Simulation summary

When CaGa2S4 (Cccm) is calculated with PBEsol, the V/N is 21.4 A^3/atom. Experiment gives CaGa2S4 (P21/c) a volume of 22.55 Å³/atom (270 K, diffraction). When MgZnPbSnSe4 (P2/m) is calculated with SevenNet-l3i5 (machine-learned potential), the V/N is 24.4 A^3/atom. When Zr3WSi2 (Fmm2) is calculated with HSE06, the V/N is 17.6 A^3/atom. When MgZn3Te4 (Pm) is calculated with HSE06, the V/N is 30.2 A^3/atom. We ran PET-OMat-S (machine-learned potential) on wurtzite BN and found that its V/N is 6.0 A^3/atom. Measurements on BN (F-43m) find a volume of 5.91 Å³/atom (diffraction). When HgPb3Se3Te (R3m) is calculated with mBEEF, the V/N is 34.1 A^3/atom. We ran PBEsol on Cr2Sn3Ge (Amm2) (remark: doubtful: it relaxed to a cell whose proportions differ from the given one's by over 8%) and found that its V/N is 17.1 A^3/atom. When AuCOBr (Pmmn) is calculated with r²SCAN+D3(BJ), the V/N is 24.5 A^3/atom. We ran r²SCAN0 on AgZn2GaTe4 (I-42m) and found that its V/N is 29.4 A^3/atom. We ran SevenNet-0 (machine-learned potential) on Au (Fm-3m) ((111) biaxial strain, ε = +1.5%) and found that its V/N is 18.2 A^3/atom. As measured, unstrained Au (Fm-3m) has a volume of 16.96 Å³/atom (diffraction). When KNaCdTe2 (I-4m2) is calculated with PBEsol, the V/N is 32.6 A^3/atom. When ScInGa2N4 (P3m1) is calculated with LDA, the V/N is 12.8 A^3/atom. When C54-TiSi2 is calculated with SCAN+rVV10, the V/N is 13.9 A^3/atom. In experiments on TiSi2 (Fddd), the volume is 14.14 Å³/atom (diffraction). When Pd5In (Cmmm) is calculated with r2SCAN, the V/N is 15.6 A^3/atom. When KHF (C2/m) is calculated with rev-vdW-DF2, the V/N is 18.1 A^3/atom. We ran HSE06+D3 on Zr3S2Se4 (R3) (at 1.5 GPa) and found that its V/N is 23.7 A^3/atom. We ran r2SCAN on MgAuCuGa (F-43m) and found that its V/N is 15.4 A^3/atom. We ran r2SCAN on InGa2AlAs4 (P-42m) and found that its V/N is 24.2 A^3/atom. When KLi2P (Fm-3m) is calculated with PET-OMat-S+D3(BJ) (machine-learned potential), the V/N is 17.1 A^3/atom. We ran r2SCAN on RbKPdBr4 (Pmmm) and found that its V/N is 35.9 A^3/atom. We ran LAK on ScInAlN3 (P3m1) (external pressure of 8 GPa) and found that its V/N is 10.6 A^3/atom. When SrTe (P6_3/mmc) ([11-20] axis strained uniaxially by -2.4%) is calculated with r2SCAN, the V/N is 37.8 A^3/atom. When HfSi3CGe3 (Pmm2) is calculated with HSEsol, the V/N is 19.2 A^3/atom. When SrPt3Ga2 (P6/mmm) is calculated with PBEsol, the V/N is 18.1 A^3/atom. We ran AM05 on ZnY3C (Pm-3m) and found that its V/N is 22.5 A^3/atom. When Zn5Se4Te (I-4m2) (-1% biaxial strain in the (100) plane) is calculated with r²SCAN+D4, the V/N is 23.3 A^3/atom. When TeO3 (R-3c) is calculated with MS-B86bl, the V/N is 12.1 A^3/atom. In the lab, it shows a volume of 11.35 Å³/atom (diffraction). We ran PBEsol on Ag2CdSiTe4 (I-42m) and found that its V/N is 30.5 A^3/atom. We ran PET-OMat-S (machine-learned potential) on Li9NSe3 (Pm-3m) and found that its V/N is 14.4 A^3/atom. When Cu2HgSiSeS2Te (Cm) ([100] axis strained uniaxially by -0.5%) is calculated with PBEsol, the V/N is 21.6 A^3/atom. When ScInO3 (R-3) is calculated with PBEsol, the V/N is 12.1 A^3/atom. When LiInSe2 (R-3m) is calculated with PBEsol, the V/N is 21.1 A^3/atom.